MgCeSn2 (I-42m): theory against experiment

### Lattice constant a
| source | value | notes |
|---|---|---|
| DFT-PBEsol | 8.166 Å | calculated |
| lab | 8.286 Å | single crystal, single-crystal X-ray diffraction |

### Lattice constant c
| source | value | notes |
|---|---|---|
| DFT-PBEsol | 12.15 Å | calculated |
| lab | 12.313 Å | single crystal, single-crystal X-ray diffraction |